linnaeite (Co3S4) | PBE+U | cell volume per atom 15.8 Å³ per atom [experiment: volume = 14.91 Å³/atom (diffraction)]
C15 LuAl2 | MS2 | cell volume per atom 18.9 Å³ per atom
B1 AgF | PBE | cell volume per atom 15.8 Å³ per atom [experiment: volume = 14.89 Å³/atom (diffraction)]
PrAlO3 (R-3c, #167) | r²SCAN | cell volume per atom 10.7 Å³ per atom [experiment: volume = 10.78 Å³/atom (diffraction)]
Na2CdGe2S6 (Cc, #9) | LDA | cell volume per atom 22.6 Å³ per atom [experiment: volume = 23.99 Å³/atom (296 K, diffraction)]
Li2In2GeSe6 (Cc) | AM05 | cell volume per atom 26.3 Å³ per atom [experiment: volume = 25.68 Å³/atom (296 K, diffraction)]
half-Heusler NbFeSb | RPBE | cell volume per atom 17.9 Å³ per atom
YNiAl2 (Cmcm, #63) | r2SCAN+rVV10 | cell volume per atom 17.6 Å³ per atom
zinc blende BP (F-43m, #216) | AM05 | cell volume per atom 11.5 Å³ per atom [experiment: volume = 11.77 Å³/atom (diffraction)]
ThOS (P4/nmm) | PBE | cell volume per atom 17.9 Å³ per atom [experiment: volume = 17.62 Å³/atom (100 K, diffraction)]
MnSO4 (Cmcm, #63) | r2SCAN+D3 (remark: D3 may have made this false) | cell volume per atom 11.8 Å³ per atom [experiment: volume = 12.09 Å³/atom (diffraction)]
pyrite-type MnS2 | PBEsol | cell volume per atom 13.4 Å³ per atom [experiment: volume = 18.76 Å³/atom (diffraction)]
TaMn2 Laves phase | B3LYP | cell volume per atom 16.0 Å³ per atom [experiment: volume = 13.26 Å³/atom (diffraction)]
Ba2In2Se5 (Pbca, #61) | RPBE | cell volume per atom 34.3 Å³ per atom [experiment: volume = 30.57 Å³/atom (diffraction)]
β-LiGaO2 | r2SCAN+D4 | cell volume per atom 10.6 Å³ per atom [experiment: volume = 10.75 Å³/atom (diffraction)]
NaSi3BO8 (P-1) | rVV10 | cell volume per atom 11.5 Å³ per atom [experiment: volume = 11.30 Å³/atom (diffraction)]
LuCd4O(BO3)3 (Cm) | vdW-DF3-opt2 | cell volume per atom 11.8 Å³ per atom [experiment: volume = 11.77 Å³/atom (293 K, diffraction)]
Tl6SI4 (P4/mnc, #128) | r2SCAN+rVV10 | cell volume per atom 36.5 Å³ per atom [experiment: volume = 36.69 Å³/atom (293 K, diffraction)]
AlB2-type YB2 (P6/mmm, #191) | MS2 | cell volume per atom 12.0 Å³ per atom [experiment: volume = 11.98 Å³/atom (diffraction)]
BaHgSe2 (Pmc21) | vdW-DF2 | cell volume per atom 35.0 Å³ per atom [experiment: volume = 30.76 Å³/atom (153 K, diffraction)]
CsSbSe2 (P21/c, #14) | PBEsol | cell volume per atom 34.7 Å³ per atom [experiment: volume = 35.65 Å³/atom (diffraction)]
fluorite TbO2 (Fm-3m, #225), 4f electrons in the valence | HSE06 | cell volume per atom 11.8 Å³ per atom [experiment: volume = 11.81 Å³/atom (diffraction)]
hydrophilite (CaCl2) | r²SCAN | cell volume per atom 28.1 Å³ per atom [experiment: volume = 28.09 Å³/atom (diffraction)]
Th2Se5 (Pbcn) | r2SCANh | cell volume per atom 24.6 Å³ per atom [experiment: volume = 24.07 Å³/atom (diffraction)]